Calculated properties

Formula  Space group  System  lab value  Method  Volume per atom [Å3/atom]
Heusler TiNi2In  -  -  -  MACE-MPA-0 (machine-learned potential)  14.4
Li2BiSbS4  Pmma  at 1 GPa  -  r2SCAN meta-GGA  20.4
La5Pb3  P63/mcm  +2.4% biaxial strain in the (0001) plane  -  PET-MAD-S 1.6 (machine-learned potential)  35.9
ScAlO3  No. 161  -  ScAlO3 (Pnma): volume 9.30 Å³/atom (283 K, diffraction)  DFT (PBEsol)  9.8
PbHfSi3O9  P-6c2  -  -  MACE-MPA-0 (machine-learned potential)  14.2
InAu3O2  No. 51  +1.5% [001] uniaxial strain  -  PET-OMat-S (machine-learned potential)  19.9
ordered InSe0.75S0.25  No. 156  -  -  PET-MAD-S 1.6+D3(BJ) (machine-learned potential)  28.4
MnNi4  No. 166  -  -  MEAM (force field)  11.2